DFT results

Calculations on ordered Sn0.25Si0.25Ge0.5 (P3m1) ((0001) plane strained biaxially by +3%) with rVV10 yield a mean atomic volume of 28.0 A^3/atom.
With PBE+D3(BJ), we obtain for ReMoS3Se (P3m1) (+1.5% (0001) biaxial strain, out-of-plane dimension fixed) a calculated E_gap of 0.00 eV.
With DFT-LDA, we obtain for TiNiGa (P-62m) (remark: doubtful: it includes the strain energy of another functional's geometry) an E_f of -0.61 eV atom⁻¹.
Calculations on BaAg2S2 (P-3m1) with DFT (PBE) yield a mean atomic volume of 24.9 A^3/atom. When BaAg2S2 (P-3m1) is measured, the volume is 23.97 Å³/atom (diffraction).
Calculations on ordered CdSe0.25Te0.75 (R3m) ((10-10) plane strained biaxially by +2%) with bond-order (force field) yield an E_strained − E_unstrained of 5.289 meV atom⁻¹ and a mean biaxial stress (tension positive) of 1.299 GPa.
With PET-OMat-S (machine-learned potential), we obtain for B3PAsSb (P3m1) an elastic tensor component C44 of 95.65 GPa, a polycrystalline Poisson's ratio ν (Hill average) of 0.167, a Vickers hardness HV from an empirical formula of 15.75 GPa, a longitudinal wave velocity of the polycrystalline aggregate of 7.290 km/s, a polycrystalline shear wave velocity of 4.611 km/s and a θD from elastic constants of 616.9 K.
Calculations on LiBPbO4 (I-4) with mBJ yield a hole effective mass (harmonic mean over directions) of 3.193 m0.
With DFT (PBEsol), we obtain for Hf5NbN6 (P2/m) an average distance from the Nb site to its 6 nearest neighbors of 2.262 Å.
With DFT (PBE), we obtain for TlCl (thallium chloride) (Fm-3m) ([110], [001] shear strain component = +1.5%) (remark: without LO-TO splitting) a highest phonon wavenumber at q = 0 (without LO–TO splitting) of 61 cm⁻¹. Measurements on unstrained TlCl (Pm-3m) find a zone-centre TO phonon of 63.7 cm⁻¹ (single crystal, 298 K).
With DFT (PBE), we obtain for CdPbSSe (P3m1) a mean atomic volume of 32.8 A^3/atom.
Calculations on Ni (Fm-3m) with DFT-LDA yield a θD from elastic constants of 522.5 K. As measured, it has a Debye temperature of 477 K (compiled low-temperature limit).
Calculations on YNbO4 (yttrium niobate) (Cmmm) (in the unit cell of BiNbO4) with HSE06@PBE yield a calculated E_gap of 4.13 eV. Experiment gives unstrained YNbO4 (C2/c) a band gap of 4.1 eV (powder, absorption edge and luminescence excitation).
Calculations on an atomically thin sheet of BiSb5Se9 (uniaxially strained in-plane by +2.4%, normal to a shortest lattice vector) with LAK yield a VBM depth below vacuum of 5.54 eV.
Calculations on ZrS2 (zirconium disulfide) (P-3m1) (-1.5% (0001) biaxial strain, out-of-plane dimension fixed) with PBE+D3(BJ) yield a lowest Γ-point phonon frequency excluding acoustic modes (imaginary reported as negative) of 159.2 cm⁻¹ and an average high-frequency dielectric constant of 10.89. Experimentally, unstrained ZrS2 (CdI2 type, P-3m1) has an electronic permittivity of 9.23 (in the basal plane, 298 K, infrared reflectance).
With PET-OMAD-S (machine-learned potential), we obtain for ZrSi3CGe3 (Pmm2) (remark: without LO-TO splitting) a highest phonon wavenumber at q = 0 (without LO–TO splitting) of 697 cm⁻¹.
With DFT-LDA, we obtain for WTiLi2F12 (R-3m) ((0001) plane strained biaxially by +1.5%) (remark: doubtful) a hole effective mass (harmonic mean over directions) of 5.958 m0.